{"formula": "Ba2Ca4TiO8", "sg": "I4/mmm", "xc": "LDA+U", "V/N [Å3/atom]": 16}
{"formula": "cubic TiTe2", "sg": "Pa-3", "xc": "DFT (r2SCAN)", "remark": "doubtful: it includes the strain energy of another functional's geometry", "enthalpy of formation [eV/atom]": -0.6, "observed": "TiTe2 (P-3m1): formation enthalpy = -50.9 kcal/mol"}
{"formula": "Sr2Zn3Al", "sg": "P-6m2", "case": "+2% biaxial strain in the (11-20) plane, other dimensions held", "xc": "DFT (r2SCAN)", "mean NN distance [Å]": 2.892, "smallest first-neighbour distance of zinc [Å]": 2.635, "longest Zn–X distance (X = first-shell neighbor) [Å]": 2.674}
{"formula": "monoclinic C7H4Br2O", "sg": "P2_1/m", "case": "+3% biaxial (010) strain at constant perpendicular cell length", "xc": "DFT (r2SCAN)", "calculated E_g (direct) [eV]": 2.489}
{"formula": "Ti3Ni4Ge2Si2", "sg": "Immm", "case": "-2% biaxial strain in the (001) plane", "xc": "DFT (r2SCAN)", "V/N [Å3/atom]": 13}
{"formula": "C2As2F12N2Te4", "sg": "P21/c", "case": "at 8 GPa", "xc": "r²SCAN+D3(BJ)", "V/N [Å3/atom]": 14}
{"formula": "Ti2Nb3Cu5", "sg": "P4/mmm", "xc": "rVV10", "remark": "doubtful: it includes the strain energy of another functional's geometry", "enthalpy of formation [eV/atom]": 0.0}
{"formula": "tetragonal Sn2AuPt9", "sg": "P4/mmm", "xc": "DFT (r2SCAN)", "remark": "without LO-TO splitting", "highest optical phonon frequency at Γ [1/cm]": 177}
{"formula": "trigonal FeMnCsCl6", "sg": "P-31c", "xc": "WC", "remark": "not the ground state; doubtful: it includes the strain energy of another functional's geometry", "ΔE vs. P312 order [meV/atom]": -0.041}
{"formula": "Sr4Cr3O10", "sg": "I4/mmm", "xc": "DFT (r2SCAN)", "remark": "not the ground state", "spin polarisation near the Fermi level [%]": 99.87}
{"formula": "tetragonal HfSiTe", "sg": "P4/nmm", "xc": "DFT-PBEsol", "calculated density [g cm⁻³]": 8.818, "mean NN distance [Å]": 2.745, "unit cell dimension a [Å]": 3.642, "length of lattice vector c [Å]": 9.489, "⟨d⟩ from the Te site to its 4 NNs [Å]": 2.890, "observed": "density = 8.47 g/cm³ (calculated from lattice parameters), a = 3.67, c = 9.73 Å"}
{"formula": "monoclinic Zn3Sn3SeTe5", "sg": "P2/m", "xc": "PET-OMAD-S (machine-learned potential)", "enthalpy of formation [eV/atom]": -0.2}
{"formula": "tetragonal CSe2", "sg": "P4_2/mnm", "xc": "DFT (LDA)", "remark": "doubtful: it relaxed to a cell whose proportions differ from the given one's by over 8%", "V/N [Å3/atom]": 26}
{"formula": "orthorhombic ordered Ga0.4Al0.6N", "sg": "Imm2", "xc": "hybrid DFT (HSE06)", "calculated band-gap energy [eV]": 4.4, "observed": "Ga0.4Al0.6N (alloy, P63mc): band gap = 5.0 eV (film, 10 K, band-edge photoluminescence peak)"}
{"formula": "MgTiHgGa", "sg": "Pmmm", "xc": "PET-OMat-S (machine-learned potential)", "lowest optical-branch frequency at the BZ center (negative for an imaginary mode) [1/cm]": 81.47}
{"formula": "monoclinic Zn4Cu2Sc8MgLi", "sg": "P2/m", "xc": "DFT-PBEsol", "mean density of states in a window of roughly ±0.4 eV centred on E_F [states/eV per atom]": 0.975}